First-principles data

LiMg3 in P4/mmm
functional: DFT-r2SCAN
atomic volume: 21.0 Å^3/atom

sodium yttrium fluoride (NaYF4) in P4/nbm
functional: DFT-r2SCAN
atomic volume: 13.1 Å^3/atom

RbRh2P2 in I4/mmm
functional: r2SCAN+rVV10
atomic volume: 20.6 Å^3/atom

RbTaWO6 in Ima2
functional: DFT-r2SCAN
atomic volume: 15.6 Å^3/atom

Pt2CuAl in Fm-3m
functional: DFT-r2SCAN
atomic volume: 13.8 Å^3/atom

RuPtAl2 in P4/mmm
functional: DFT-r2SCAN
atomic volume: 13.6 Å^3/atom

CeCo2Ge2 in I4/mmm, treated as non-magnetic
functional: DFT-r2SCAN
atomic volume: 16.0 Å^3/atom

LaTeI in Pmmn
functional: rev-vdW-DF2
atomic volume: 42.6 Å^3/atom

KMgP in P4/nmm
functional: r2SCAN+rVV10
atomic volume: 24.6 Å^3/atom

Ca2InN in P63/mmc
functional: r2SCAN+rVV10
atomic volume: 22.7 Å^3/atom
experiment: Ca2InN (Cmcm): volume = 22.16 Å³/atom (diffraction)

Li3AlTe3 in C2221
functional: r2SCAN+rVV10
atomic volume: 26.7 Å^3/atom

TiTcGe in P-62m
functional: BEEF-vdW
atomic volume: 15.2 Å^3/atom